Calculated properties

pyrargyrite (Ag3SbS3) [R3c], at 1.5 GPa
functional: GGA-PBEsol
mean electron effective mass: 0.39 m_e

Mo3Se5S, 2D sheet, under an in-plane biaxial strain of +0.75%
functional: GGA-PBE
energy relative to the unstrained cell: 1.249 meV/atom
mean in-plane stress, positive in tension: 1.006 N/m

CdZnSiO4 [Pmc21], at 4 GPa
functional: GGA-PBE
volume: 10.1 Å³/atom

SbB7N8 [#8], -1.5% [010] uniaxial strain
functional: PBE+D3(BJ)
lattice constant a: 16.62 Å
lattice constant b: 2.520 Å
lattice constant c: 8.768 Å
density: 2.865 g/cm³
mean distance to the nearest neighbour: 1.484 Å
shortest distance from B to its first shell of neighbours: 1.427 Å

Zn4VN4 (zinc vanadium nitride) [#215], at 10 GPa
functional: PET-OMat-S (machine-learned potential)
volume: 11.3 Å³/atom

intermetallic Ac2ZnSn [#225], -1% (001) biaxial strain
functional: r²SCAN
density of states within about 0.2 eV of the Fermi level: 0.782 states/eV per atom
mean Fermi velocity: 3.949 10⁵ m/s
energy relative to the unstrained cell: 0.972 meV/atom
mean in-plane stress, positive in tension: -0.469 GPa

RbCuAlN2 (rubidium copper aluminum nitride) [#115], -1% (001) biaxial strain
functional: DFT-LDA
density of states within about 0.2 eV of the Fermi level: 0.329 states/eV per atom
spin polarisation near the Fermi level: 20.41 %
largest spin moment on one atom: 0.338 μB

ScSbSe2Te [#160]
functional: DFT-LDA
lowest optical phonon at the zone centre (negative if imaginary): 61.19 cm⁻¹

intermetallic CoPt2Ni [#65]
functional: EAM (force field)
bulk modulus: 224 GPa

CuGaO2 [P63/mmc], on the lattice of CuInO2
functional: PBEsol+U
calculated smallest direct gap: 1.130 eV
observed: unstrained CuGaO2 (Pna21): band gap 1.47 eV (powder, diffuse reflectance absorption edge)

rock salt indium mononitride [#225]
functional: GGA-PBEsol
density of states within about 0.2 eV of the Fermi level: 0.021 states/eV per atom
shear modulus (Hill average): 104.9 GPa
Young's modulus (Hill average): 263.2 GPa
elastic constant C11: 287.8 GPa
elastic constant C12: 124.8 GPa
elastic constant C44: 124.1 GPa

Sb2SC [#194]
functional: GGA-PBEsol
volume: 18.4 Å³/atom